With hybrid DFT (HSE06), we obtain for tetragonal Al3 B1 N2 P2 [P4̄m2, tetragonal] a calculated minimum direct energy gap of 1.235 eV.
With hybrid DFT (HSE06), we obtain for rhombohedral Ag1 Bi1 O2 [R3̄m, rhombohedral] a calculated minimum direct energy gap of 3.075 eV.
Calculations on rhombohedral Be1 Se1 Te1 Zn1 [R3m, rhombohedral] with PBE0 yield a calculated minimum direct energy gap of 3.124 eV.
Calculations on R-Nb₂O₅ (+2% uniaxial strain along [010], other dimensions held) with DFT (PBEsol) yield a calculated minimum direct energy gap of 2.837 eV. Measurements on unstrained Nb2O5 (orthorhombic, Pbam) find a band gap of 3.5 eV.
With HISS+SOC, we obtain for rhombohedral Cd1 Hg2 Se5 Zn2 [R3m, rhombohedral] (+3.6% biaxial strain in the (0001) plane) a calculated minimum direct energy gap of 0.995 eV, a strain-induced change in total energy of 21.02 meV atom⁻¹ and an average in-plane stress (tensile positive) of 3.476 GPa.
With hybrid DFT (HSE06), we obtain for rhombohedral ordered PbS₀.₈Te₀.₂ [R3̄m, rhombohedral] (+1% biaxial strain in the (11-20) plane) a calculated minimum direct energy gap of 0.939 eV, a strain-induced change in total energy of 1.703 meV atom⁻¹ and an average in-plane stress (tensile positive) of 0.961 GPa.
With HISS+SOC, we obtain for orthorhombic Hf2 Mg3 O9 Zr1 [Cmmm, orthorhombic] a calculated minimum direct energy gap of 3.306 eV.
Calculations on AlB2N2P [I-4m2] (+1.5% uniaxial strain along [001]) with DD-RSH-CAM yield a calculated minimum direct energy gap of 2.419 eV.
Calculations on TiAuGa [F-43m] (on the lattice of HfAuGa) with DFT (PBEsol) yield a calculated minimum direct energy gap of 0.808 eV.
With r2SCAN+D3(BJ), we obtain for BaSrSi4 [F-43m] (on the lattice of BaSrAl4) a calculated minimum direct energy gap of 0.803 eV.
Calculations on LiSrAs [P-6m2] with DFT (PBEsol) yield a calculated minimum direct energy gap of 0.814 eV.
With hybrid DFT (HSE06), we obtain for orthorhombic Cd1 Mg1 Se2 Te4 Zn4 [C222, orthorhombic] (+2.4% shear strain between [100] and [010]) a calculated minimum direct energy gap of 2.041 eV.
With rSCAN, we obtain for SrAg2Te2 [P-3m1] a calculated minimum direct energy gap of 1.338 eV.
With DD-r2SCANH, we obtain for trigonal Al2 Ga1 P3 [P3m1, trigonal] (-1.6% uniaxial strain along [0001]) a calculated minimum direct energy gap of 2.964 eV.
With hybrid DFT (HSE06), we obtain for trigonal Ge1 Li1 P1 [P3m1, trigonal] a calculated minimum direct energy gap of 2.359 eV.
With hybrid DFT (HSE06), we obtain for tetragonal B1 Cu2 In1 Se4 [I4̄, tetragonal] a calculated minimum direct energy gap of 1.770 eV and a directionally averaged hole effective mass (harmonic mean) of 0.358 m_e.
With hybrid DFT (HSE06), we obtain for trigonal Cd2 Mg1 S3 [P3̄m1, trigonal] (+4.5% biaxial strain in the (0001) plane) a calculated minimum direct energy gap of 2.413 eV.
Calculations on orthorhombic As2 Ga3 P1 [Cmc2₁, orthorhombic] (on the lattice of Al3PAs2) with DFT (PBEsol) yield a calculated minimum direct energy gap of 0.788 eV.
With optB88-vdW, we obtain for tetragonal Al1 Ga2 In1 Sb4 [I4̄, tetragonal] (remark: doubtful: the gap is so narrow that the bands may be crossed or inverted) a calculated minimum direct energy gap of 0.101 eV.
Calculations on monoclinic Cs1 I4 K2 Rb1 [P2/m, monoclinic] (at 1 GPa) with MGGAC yield a calculated minimum direct energy gap of 5.524 eV.
With hybrid DFT (HSE06), we obtain for monoclinic K2 Na2 O4 Si1 [C2/m, monoclinic] a calculated minimum direct energy gap of 1.951 eV.
Calculations on Au2CdSiS3Te [Cm] with r2SCAN+SOC yield a calculated minimum direct energy gap of 0.955 eV.
Calculations on Sn3P4 [P-43m] with DFT (r2SCAN) yield a calculated minimum direct energy gap of 1.174 eV.
Calculations on 2H-AgAlO₂ (+2% uniaxial strain along [0001]) with hybrid DFT (HSE06) yield a calculated minimum direct energy gap of 3.710 eV.
With DFT (r2SCAN), we obtain for rhombohedral Al4 As4 In1 Sb1 [R3m, rhombohedral] (-0.5% biaxial strain in the (11-20) plane) a calculated minimum direct energy gap of 1.080 eV.
Calculations on rhombohedral Al1 In1 S3 [R3m, rhombohedral] (+2.25% biaxial strain in the (0001) plane) with HSE06+D3(BJ) yield a calculated minimum direct energy gap of 2.701 eV.
Calculations on monoclinic Na2 Sb1 Sc1 Se4 [P2/m, monoclinic] with hybrid DFT (HSE06) yield a calculated minimum direct energy gap of 1.877 eV.
With hybrid DFT (HSE06), we obtain for monoclinic ordered Hf₀.₂₅Zr₀.₇₅O₂ [P2/m, monoclinic] a calculated minimum direct energy gap of 5.289 eV.
With hybrid DFT (HSE06), we obtain for trigonal Cd1 O2 Sr1 [P3₁21, trigonal] a calculated minimum direct energy gap of 2.849 eV.
With HISS, we obtain for Pb3HgS2Se2 [R3m] a calculated minimum direct energy gap of 1.400 eV.
Calculations on cubic Al1 N1 [Fm3̄m, cubic] (-1.2% biaxial strain in the (001) plane) with mBEEF yield a calculated minimum direct energy gap of 6.865 eV. In the lab, Al1 N1 (F-43m) shows a smallest direct gap of 5.93 eV (film, spectroscopic ellipsometry).
With DFT (r2SCAN), we obtain for rhombohedral O6 Sb1 Sc1 Zn2 [R3, rhombohedral] (+1.2% uniaxial strain along [0001]) a calculated minimum direct energy gap of 3.303 eV.